Ga2NSb (P3m1) (at 5 gigapascals) was studied in PBEsol, where its cell volume per atom equals 17.1 Å³ per atom.
Sc2Ti3N4 (P-3m1) (-1% biaxial strain in the (0001) plane) was studied in optPBE-vdW, where its cell volume per atom equals 11.2 Å³ per atom.
Within PBEsol, B2 FeRh (Pm-3m) is found to have a cell volume per atom of 13.0 Å³ per atom. When it is measured, the volume is 13.41 Å³/atom (diffraction).
PbTi2SnO6 (Fm-3m) (at 8 gigapascals) was studied in SG4, where its cell volume per atom equals 11.5 Å³ per atom.